First-principles data

[DFT-PBEsol] HgTaS2 (space group P63/mmc): formation energy per atom = -0.84 eV/atom
[DFT-PBEsol] PdTlPb (space group F-43m): formation energy per atom = -0.14 eV/atom
[DFT-r2SCAN] PtAuZn2 (space group P4/mmm): smallest unscreened plasma frequency for any polarisation direction = 6.32 eV, maximum directional plasma frequency ωp,max = 8.24 eV, rms electron velocity at the Fermi level = 10.64 10⁵ m/s, resistivity scaling figure of merit ρ0 × λ = 11.6 10⁻¹⁶ Ω m², resistivity × electron MFP, best axis = 10.2 10⁻¹⁶ Ω m², ρλ figure of merit along the least favorable axis = 12.4 10⁻¹⁶ Ω m²
[DFT-HSE06] AgHg2AsCl2 (space group I-42d): computed bandgap energy = 1.84 eV
[DFT-r2SCAN] Li2RhGa (space group F-43m): volume per atom = 13.1 Å³/atom [experiment: volume 13.72 Å³/atom (diffraction)]
[G0W0 with spin-orbit coupling] rhombohedral Ge1 In1 Se1 (space group R-3m): computed bandgap energy = 0.96 eV
[an independent-particle absorption spectrum (r²SCAN, shifted to G0W0's gap)] rhombohedral La1 O2 Rb1 (space group R-3m) (remark: on G0W0's gap): Vd = 42.6, theoretical maximum solar cell efficiency for a film 500 nm thick = 0.0 %, abs. coeff. (315 nm) = 0.00 per μm, birefringence at 315 nm = 0.101, RI at 315 nm = 1.93
[DFT-r2SCAN] tetragonal Ag1 In4 Zn1 (space group I422): volume per atom = 22.2 Å³/atom
[DFT-r2SCAN] cubic Ag1 F4 K3 (space group Pm-3m): computed bandgap energy = 2.62 eV
[DFT-r2SCAN] tetragonal Be1 Mg1 S2 (space group I-42d): crystal density = 2.23 g/cm³, decomposition energy (negative if stable) = 63 meV atom⁻¹, energy of cohesion = 4.24 eV/atom
[vdW-DF3-opt2] SrPb3Te2I4 (space group P-3m1): crystal density = 6.16 g/cm³, decomposition energy (negative if stable) = 12 meV atom⁻¹
[DFT-r2SCAN] orthorhombic La1 O2 S1 Sc1 (space group Amm2): crystal density = 4.77 g/cm³